{"compound": "Mg2SnSiO6", "space_group": "R3", "system": "-1.5% uniaxial strain along [0001]", "method": "MACE-MPA-0 (machine-learned potential)", "average volume per atom [Å³/atom]": 10}
{"compound": "Ag2NiVF7", "space_group": "Imma", "method": "PBE+U", "magnetic moment [μ_B/atom]": 0.0}
{"compound": "Li4CSe6O", "space_group": "P31m", "system": "on the lattice of Li4CS6O", "method": "PBEsol+D3", "remark": "doubtful", "N(E) within ~0.4 eV of EF [states/eV per atom]": 0.287}
{"compound": "OsPt2Ni", "space_group": "P4/mmm", "method": "PET-OMat-S (machine-learned potential)", "min. optical phonon freq. at Γ (imag. as negative) [cm⁻¹]": 95.15}
{"compound": "MgAl2ZrO6", "space_group": "P4/mmm", "method": "DFT (PBEsol)", "remark": "without LO-TO splitting", "top zone-centre optical mode [cm⁻¹]": 883}
{"compound": "Si3C2Ge", "space_group": "P3m1", "method": "PET-OMat-S (machine-learned potential)", "bulk elastic modulus [GPa]": 134}
{"compound": "ringwoodite (Mg2SiO4)", "method": "SevenNet-0+D3(BJ) (machine-learned potential)", "ΔE relative to Pnma [meV/atom]": 43.57}
{"compound": "Ca3In2As4", "space_group": "Pnnm", "system": "-1.5% (010) biaxial strain", "method": "MACE-MPA-0 (machine-learned potential)", "average volume per atom [Å³/atom]": 26}
{"compound": "h-WO3", "space_group": "P6/mmm", "method": "DFT (PBE)", "calculated Eg [eV]": 0.7, "experimental value": "WO3 (P6/mmm): band gap = 2.81 eV (nanostructure, UV-vis diffuse reflectance)"}
{"compound": "In2TeSe", "space_group": "P63mc", "method": "rev-vdW-DF2", "GH [GPa]": 12.16, "aggregate Young's modulus Y (VRH) [GPa]": 31.01, "C11 [GPa]": 52.49, "C12 [GPa]": 16.54, "C13 [GPa]": 10.95, "C33 [GPa]": 32.36}
{"compound": "ordered GaTe0.5Se0.5", "system": "ultrathin sheet, +2% equibiaxial in-plane strain", "method": "DFT (LDA)", "calculated Eg [eV]": 1.2}
{"compound": "KRbMn2O3", "space_group": "R-3m", "method": "vdW-DF-C09", "remark": "not the ground state", "N(E) within ~0.2 eV of EF [states/eV per atom]": 0.539, "spin polarization near EF [%]": -13.85, "largest on-site spin moment [Bohr magnetons]": 3.658}
{"compound": "CoFe3B4", "space_group": "Pm", "system": "-3.6% (010) biaxial strain", "method": "revTPSS", "N(E) within ~0.2 eV of EF [states/eV per atom]": 0.660, "spin polarization near EF [%]": -74.03, "largest on-site spin moment [Bohr magnetons]": 1.156}
{"compound": "PbSiGe", "space_group": "Cm", "method": "DFT (PBE)", "mean distance between the lead site and the 4 closest atoms [Å]": 2.802}
{"compound": "Na2LiNi3O6", "space_group": "P-1", "system": "-1.5% (010) biaxial strain", "method": "PET-OMat-S (machine-learned potential)", "average volume per atom [Å³/atom]": 10}
{"compound": "GeSi5C5Sn", "space_group": "R3", "system": "(0001) plane strained biaxially by +2%, remaining dimensions unchanged", "method": "DFT (PBE)", "static k value": 13}